Computed values

## In2Al4As5Bi (P3m1), -1.5% biaxial strain in the (0001) plane
HSE06 results
calculated minimum direct band gap: 0.447 eV
strain energy per atom: 5.457 meV per atom
average in-plane stress (tensile positive): -2.212 GPa

## O (Pnnm)
GW (G₀W₀@r²SCAN) results
calculated minimum direct band gap: 7.723 eV

## InGa4AlP6 (Pmm2)
vdW-DF results
calculated minimum direct band gap: 1.761 eV

## beta-cristobalite SiO2 (I-42d), +6.75% shear strain between [100] and [001]
revPBE0 results
calculated minimum direct band gap: 8.345 eV
strain energy per atom: 7.801 meV per atom
shear stress: 2.750 GPa
experiment: unstrained SiO2 (P42/mnm): optical gap 8.75 eV (single crystal, 290 K, optical absorption threshold)

## SnPt2S4Se2 (P3m1)
LDA results
calculated minimum direct band gap: 0.880 eV

## GaVO4 (P2/c), constrained to the GaTaO4 lattice
HSE06 results
calculated minimum direct band gap: 2.720 eV
median energy of optical transitions: 5.709 eV

## CdZrSi2O7 (C2)
GW (G₀W₀@HSE06) results
calculated minimum direct band gap: 6.558 eV

## zinc blende MgTe, P = 3 GPa
HSE06 results
calculated minimum direct band gap: 3.600 eV
hole conductivity effective mass (directional harmonic mean): 0.422 m0
experiment: MgTe (F-43m) at ambient pressure: band gap 3.67 eV (2 K)

## CsAlS2 (C2/c), under uniaxial strain of -0.75% in the [010] direction
evGW0@r²SCAN results
calculated minimum direct band gap: 5.654 eV

## K2Ti4O9 (C2/m), +2.4% uniaxial strain along [010], other dimensions held
HSE06 results
calculated minimum direct band gap: 4.913 eV
strain energy per atom: 5.018 meV per atom
uniaxial stress σ (positive in tension): 4.876 GPa
experiment: unstrained K2Ti4O9 (C2/m): band gap 3.54 eV (optical absorption edge)

## Ga2Sb2STe5, sheet
r²SCAN results
remark: doubtful: the gap is so narrow that the bands may be crossed or inverted
calculated minimum direct band gap: 0.461 eV

## 2H-ScCuO2 (P6_3/mmc), +1.2% shear deformation between [1-100] and [11-20]
HSE06 results
calculated minimum direct band gap: 3.799 eV
strain energy per atom: 0.454 meV per atom
shear stress: 0.938 GPa
experiment: unstrained ScCuO2 (3-layer polytype, R-3m): optical gap 3.88 eV (powder, UV-vis absorption spectra)

## SeO2 (Pmc21), +2% biaxial strain in the (010) plane, other dimensions held
DSH results
calculated minimum direct band gap: 6.623 eV
median energy of optical transitions: 10.26 eV

## chalcopyrite CuAlSe2 (I-42d), ε_biax = +1.5% in the (100) plane
DD-r²SCANH results
calculated minimum direct band gap: 2.292 eV
experiment: unstrained CuAlSe2 (chalcopyrite, I-42d): band gap 2.7 eV (direct)

## Y2Al3InN6 (P1)
PBEsol results
calculated minimum direct band gap: 2.196 eV

## TiSnPtSe6 (R3), P = 1 GPa
HSEsol results
calculated minimum direct band gap: 0.910 eV

## SrScAgTe3 (P2_1/m)
rSCAN results
calculated minimum direct band gap: 0.697 eV

## chalcopyrite ZnSiP2 (I-42d)
mBJ results
calculated minimum direct band gap: 2.075 eV
experiment: smallest direct gap 2.96 eV (298 K)

## Ga2TeSe (P-6m2)
HSE06+D3 results
calculated minimum direct band gap: 1.022 eV
experiment: GaTe0.5Se0.5 (alloy, monoclinic, C2/m): band gap 1.8 eV (nanostructure, photoluminescence)

## Si2C3 (C2/m)
MS0 results
calculated minimum direct band gap: 2.340 eV

## ZnTiP2O8 (C2/m)
HSE06 results
calculated minimum direct band gap: 3.901 eV

## RbTaI6 (R-3m)
HSE06 results
calculated minimum direct band gap: 2.065 eV
hole conductivity effective mass (directional harmonic mean): 1.438 m0

## IrSbP (P2_1/c)
HSE06 results
calculated minimum direct band gap: 1.560 eV

## C7H6P2 (P21)
DD-RSH-CAM results
calculated minimum direct band gap: 4.422 eV